Simulation summary

Calculations on trigonal Cd2MgSe3 [P3m1] (uniaxially strained by +3% along [1-100]) with PBEsol yield an average volume per atom of 27.6 Å3/atom.
Calculations on monoclinic CoAgTe4 [P2/m] (under biaxial strain of +1.5% in the (001) plane) with rev-vdW-DF2 yield a distance from Co to its farthest first-shell neighbor of 2.605 Å and a (001) out-of-plane strain of -1.005 %.
Calculations on monoclinic InGaAl2Sb4 [Cm] with SCAN yield a formation enthalpy of -0.19 eV per atom.
Calculations on a nanosheet of SnSiSSe3 with LDA (remark: doubtful) yield a WF of 5.83 eV.
With r2SCAN, we obtain for hexagonal Mo3ReS8 [P-6m2] (under biaxial strain of +3% in the (0001) plane) a maximum local spin moment of 0.466 μ_B.
With PBE, we obtain for monoclinic CoNi3B2 [C2] a shortest bond length from B to its first coordination sphere of 2.095 Å and a distance from B to its farthest first-shell neighbor of 2.155 Å.
Calculations on B2NP [R3m] with SevenNet-0 (machine-learned potential) yield a lowest optical-branch frequency at the BZ center (negative for an imaginary mode) of 264.8 1/cm.
Calculations on SnSiO4 [C2] (+1.5% biaxial strain in the (100) plane) with HSE06@PBE yield a calculated electronic band gap of 4.61 eV.
As measured, PdFe (alloy, Fm-3m) has a saturation moment per atom of 1.685 μB (magnetic induction). Calculations on cubic PdFe [Pm-3m] with PBEsol (remark: not the ground state) yield a magnetic moment per atom of 1.69 μB/atom.
Calculations on rhombohedral HgZnTe2 [R3m] (shear strain of +3% between the [1-100] and [0001] directions) with Stillinger-Weber (force field) yield a strain energy of 1.233 meV per atom and a shear stress of 0.430 GPa.
With PBEsol, we obtain for a sheet of SnPtTe4 (+2.4% biaxial strain in its plane) an E_vac − E_CBM of 4.86 eV.
In the lab, CuMnO2 (C2/m) at ambient pressure shows a volume of 11.38 Å³/atom (diffraction). Calculations on triclinic CuMnO2 [P-1] (at 4.5 GPa) with MACE-MPA-0 (machine-learned potential) yield an average volume per atom of 11.8 Å3/atom.